In the lab, KZnF3 (Pm-3m) shows a volume of 13.29 Å³/atom (diffraction). DFT (PBEsol) gives perovskite KZnF3 [Pm-3m] a volume of 13.3 Å³ per atom.
r2SCAN meta-GGA predicts that GdScTeO6 [P321] has a volume of 13.0 Å³ per atom.